Simulation summary

Task: estimate the GFN1-xTB (tight binding) result for W₃MoS₂Se₆ [P3m1].
Answer: volume per atom 18 Å3/atom

Task: estimate the r2SCAN result for Hf₃Ti₂O₁₀ [I4/mmm].
Answer: formation energy -3.5 eV per atom

Q: What does PBE give for CaZnO2 [P3m1] (+2% biaxial strain in the (0001) plane, other dimensions held)?
A: The calculated smallest valence-to-conduction band gap at the same k-point is 2.348 eV.

Q: What does LDA give for an isolated sheet of HfSSe (strained +1% along both in-plane axes)?
A: The IP is 6.1 eV.

Q: What does PBEsol give for KLuHf₂O₆ [Amm2] (under 15 GPa)?
A: The m_e* is 0.89 m_0.

Task: estimate the LAK result for TaNbAs₂ [Imm2].
Answer: volume per atom 18 Å3/atom

Q: What does PBE give for Au₂ClBr [P3m1]?
A: The volume per atom is 28 Å3/atom.

Task: estimate the PBE+D3(BJ) result for ε-indium(II) selenide ((0001) biaxial strain, ε = -1%).
Answer: lowest optical-branch frequency at the BZ center (negative for an imaginary mode) 19.58 1/cm

Q: What does rev-vdW-DF2 give for WMo₃Se₂Te₆ [Cm]?
A: The volume per atom is 24 Å3/atom.

Q: What does PBEsol give for Ba2SnPbO6 [P4/mmm] (-3% biaxial strain in the (100) plane)?
A: The volume per atom is 14 Å3/atom.

Q: What does SevenNet-0 (machine-learned potential) give for TiAl₄ [R-3m]?
A: The volume per atom is 16 Å3/atom.

Q: What does PBE give for ZrTi2N3 [P-3m1] (+1.5% biaxial strain in the (0001) plane)?
A: The density of states N(E) averaged over approximately E_F ± 0.2 eV is 0.366 states/eV per atom.

Task: estimate the LDA result for CaGe₂ (calcium digermanide) [Cmmm].
Answer: formation energy -0.4 eV per atom

Q: What does LAK give for CsCl-type TiCo (remark: doubtful: it includes the strain energy of another functional's geometry)?
A: The formation energy is -0.4 eV per atom.
Measurements on it find a formation enthalpy of -82.6 kJ/mol (298 K, direct synthesis calorimetry).

Q: What does PBE give for KBiZr₂O₆ [C2/m] ((010) biaxial strain, ε = +0.75%)?
A: The directionally averaged hole effective mass (harmonic mean) is 0.707 m_0, the strain energy per atom is 0.990 meV per atom and the average in-plane stress (tensile positive) is 1.136 GPa.

Task: estimate the PBEsol result for Fe₃Ni₃O₈ [Imm2] (+1.6% [001] uniaxial strain, lateral dimensions fixed) (remark: doubtful).
Answer: density of states N(E) averaged over approximately E_F ± 0.4 eV 0.588 states/eV per atom, spin polarization near E_F -86.17 %, largest on-site spin moment 3.159 Bohr magnetons, strain energy per atom 1.842 meV per atom and uniaxial stress (tension positive) 4.282 GPa

Q: What does HSE06@PBE give for an isolated sheet of SnGeO₂?
A: The IP is 6.2 eV.

Task: estimate the HSE06@PBE result for SnSi₃O₈ [Cmmm].
Answer: calculated electronic band gap 5.5 eV

Task: estimate the r²SCAN+D3(BJ) result for SrSnBr₄ [P4/nmm].
Answer: directionally averaged hole effective mass (harmonic mean) 1.010 m_0

Q: What does LDA give for HfPt₆Si₆ [P6/mmm] (remark: doubtful)?
A: The density of states N(E) averaged over approximately E_F ± 0.4 eV is 0.467 states/eV per atom.

Q: What does PBEsol give for In2BiSbTe4 [C2/m] (remark: without LO-TO splitting)?
A: The highest optical phonon frequency at Γ is 123 1/cm.

Task: estimate the PBE0 result for GeSi₃ [Cm] (+1% [001] uniaxial strain).
Answer: calculated smallest valence-to-conduction band gap at the same k-point 1.649 eV

Task: estimate the MS2 result for TiSiO₄ (titanium orthosilicate) [C2].
Answer: calculated smallest valence-to-conduction band gap at the same k-point 4.356 eV

Q: What does GFN1-xTB (tight binding) give for AlB₄N₃As₂ [Cm] (remark: doubtful: it relaxed to a cell whose proportions differ from the given one's by over 8%)?
A: The calculated electronic band gap is 0.5 eV.